Computed values

- YRhNi (space group Imma): r2SCAN density of states within about 0.2 eV of the Fermi energy 0.851 states/eV per atom, free-carrier plasma energy averaged over all directions 3.841 eV, bulk resistivity × MFP, directional mean 11.12 10⁻¹⁶ Ω m²
- AgAl<sub>4</sub> (space group C2/m): vdW-DF-cx density of states within about 0.2 eV of the Fermi energy 0.349 states/eV per atom, free-carrier plasma energy averaged over all directions 9.047 eV, bulk resistivity × MFP, directional mean 7.664 10⁻¹⁶ Ω m²
- Ta<sub>3</sub>Mo<sub>4</sub> (space group R-3m): PBEsol density of states within about 0.2 eV of the Fermi energy 0.472 states/eV per atom, Hill-averaged shear modulus G<sub>H</sub> 107.4 GPa, Hill Young's modulus E<sub>H</sub> 282.0 GPa, elastic modulus C<sub>11</sub> 391.2 GPa, elastic modulus C<sub>12</sub> 175.9 GPa, elastic modulus C<sub>13</sub> 194.7 GPa
- tetragonal Pd₂VAl (space group P4/mmm): HSE06 density of states within about 0.2 eV of the Fermi energy 0.565 states/eV per atom, mean Fermi velocity ⟨v<sub>F</sub>⟩ 4.357 10⁵ m/s
- LaPt<sub>3</sub>P (space group P4mm): PBEsol density of states within about 0.2 eV of the Fermi energy 0.548 states/eV per atom, Hill-averaged shear modulus G<sub>H</sub> 69.06 GPa, Hill Young's modulus E<sub>H</sub> 183.3 GPa, elastic modulus C<sub>11</sub> 243.2 GPa, elastic modulus C<sub>12</sub> 131.2 GPa, elastic modulus C<sub>13</sub> 138.2 GPa
- Cd4SnS5 (space group I4/mmm): TASK density of states within about 0.2 eV of the Fermi energy 0.063 states/eV per atom
- NbNiPt (space group C2/c): v2-sregTM density of states within about 0.2 eV of the Fermi energy 0.709 states/eV per atom
- TiNiCuAl (space group P63mc): r2SCAN density of states within about 0.2 eV of the Fermi energy 0.543 states/eV per atom
- Nb<sub>2</sub>Ru<sub>2</sub>CN (space group Pm), on the lattice of Mo2Ru2CN: vdW-DF2 density of states within about 0.2 eV of the Fermi energy 0.810 states/eV per atom
- ZrTaC (space group R3m): LDA (VWN) density of states within about 0.2 eV of the Fermi energy 0.643 states/eV per atom, mean Fermi velocity ⟨v<sub>F</sub>⟩ 3.981 10⁵ m/s
- W<sub>2</sub>TaMo<sub>3</sub> (space group P2/m): HSE06 density of states within about 0.2 eV of the Fermi energy 0.296 states/eV per atom
- Hf<sub>2</sub>TiTe<sub>6</sub> (space group P-3m1), -1% biaxial strain in the (0001) plane: r2SCAN+D3(BJ)-ATM density of states within about 0.2 eV of the Fermi energy 0.301 states/eV per atom, energy relative to the unstrained structure 1.942 meV per atom, direction-averaged in-plane stress σ<sub>ip</sub> (positive for tension) -1.024 GPa
- Hf2SnS4TeSe (space group Cm), +3.38% shear strain between [100] and [010]: BEEF-vdW density of states within about 0.2 eV of the Fermi energy 0.226 states/eV per atom, energy relative to the unstrained structure 0.754 meV per atom, shear stress σ<sub>s</sub> 0.259 GPa
- D022 VNi<sub>3</sub>: HSEsol density of states within about 0.2 eV of the Fermi energy 0.342 states/eV per atom, mean Fermi velocity ⟨v<sub>F</sub>⟩ 4.717 10⁵ m/s
- Zr<sub>2</sub>MgAl (space group Pmmm): PBEsol density of states within about 0.2 eV of the Fermi energy 0.813 states/eV per atom, mean Fermi velocity ⟨v<sub>F</sub>⟩ 3.171 10⁵ m/s, Hill-averaged shear modulus G<sub>H</sub> 40.47 GPa, Hill Young's modulus E<sub>H</sub> 105.4 GPa, free-carrier plasma energy averaged over all directions 3.838 eV, bulk resistivity × MFP, directional mean 13.22 10⁻¹⁶ Ω m²
- Ti<sub>2</sub>Mo<sub>2</sub>C<sub>3</sub> (space group C2/m), +0.75% biaxial strain in the (001) plane: PBEsol density of states within about 0.2 eV of the Fermi energy 0.376 states/eV per atom, energy relative to the unstrained structure 1.991 meV per atom, direction-averaged in-plane stress σ<sub>ip</sub> (positive for tension) 3.722 GPa
- ZrNbMo<sub>4</sub> (space group P-3m1), on the lattice of WNbMo4: r2SCAN+rVV10 density of states within about 0.2 eV of the Fermi energy 0.602 states/eV per atom
- WPt (space group Pmma): LDA density of states within about 0.2 eV of the Fermi energy 0.641 states/eV per atom, mean Fermi velocity ⟨v<sub>F</sub>⟩ 4.115 10⁵ m/s
- Hf<sub>2</sub>InC (space group R-3m): PBEsol density of states within about 0.2 eV of the Fermi energy 0.246 states/eV per atom, mean Fermi velocity ⟨v<sub>F</sub>⟩ 6.198 10⁵ m/s, free-carrier plasma energy averaged over all directions 4.132 eV, ħω_p,ab 4.805 eV, c-axis unscreened plasma energy 2.243 eV, bulk resistivity × MFP, directional mean 19.83 10⁻¹⁶ Ω m²
- TaVGe (space group P4/nmm): vdW-DF2 density of states within about 0.2 eV of the Fermi energy 0.598 states/eV per atom
- Cr<sub>2</sub>CSn (space group P6<sub>3</sub>/mmc), on the lattice of V2CSn: MS1 density of states within about 0.2 eV of the Fermi energy 0.487 states/eV per atom, degree of spin polarisation around E<sub>F</sub> -7.25 %, highest spin magnetic moment among all atomic sites 1.576 μ_B
- BaAsF (space group Cmcm), +2% biaxial strain in the (001) plane, other dimensions held: HSEsol+SOC (remark: doubtful) density of states within about 0.2 eV of the Fermi energy 0.160 states/eV per atom
- Au<sub>2</sub>Cu<sub>2</sub>SnSb (space group I4mm): HSE06 density of states within about 0.2 eV of the Fermi energy 0.247 states/eV per atom
- CaMg<sub>3</sub>Au<sub>4</sub> (space group P4/mmm): r2SCAN density of states within about 0.2 eV of the Fermi energy 0.313 states/eV per atom
- MgRh3B (space group P63/mmc): HSE06 density of states within about 0.2 eV of the Fermi energy 0.517 states/eV per atom
- YPt3P (space group P4mm), -3% biaxial strain in the (001) plane, other dimensions held: r2SCAN+SOC density of states within about 0.2 eV of the Fermi energy 0.379 states/eV per atom, energy relative to the unstrained structure 43.18 meV per atom, direction-averaged in-plane stress σ<sub>ip</sub> (positive for tension) -14.50 GPa
- Ni<sub>2</sub>Cd<sub>3</sub> (space group P-3m1): r2SCAN+rVV10 density of states within about 0.2 eV of the Fermi energy 0.554 states/eV per atom
- LuCoBN (space group P4/nmm): LDA density of states within about 0.2 eV of the Fermi energy 0.249 states/eV per atom
- Y<sub>2</sub>N (space group I4<sub>1</sub>/amd): OFR2 density of states within about 0.2 eV of the Fermi energy 0.988 states/eV per atom
- Hf<sub>4</sub>PtZn (space group Cmmm): PBEsol density of states within about 0.2 eV of the Fermi energy 0.627 states/eV per atom, Hill-averaged shear modulus G<sub>H</sub> 52.80 GPa, Hill Young's modulus E<sub>H</sub> 141.1 GPa, Poisson's ratio (Hill) 0.336, longitudinal sound velocity v<sub>l</sub> (polycrystalline) 3.881 km/s, transverse wave speed c<sub>T</sub> in a polycrystalline solid 1.928 km/s
- LaMn<sub>2</sub>Si<sub>2</sub> (space group I4/mmm): HSE06 density of states within about 0.2 eV of the Fermi energy 0.262 states/eV per atom, degree of spin polarisation around E<sub>F</sub> -35.04 %, highest spin magnetic moment among all atomic sites 4.217 μ_B [expt.: ordered moment = 2.4 μB (for Mn, 2 K, neutron diffraction)]
- Nb4Co3Ir (space group I4/mmm), -1.5% uniaxial strain along [110]: MGGAC density of states within about 0.2 eV of the Fermi energy 0.969 states/eV per atom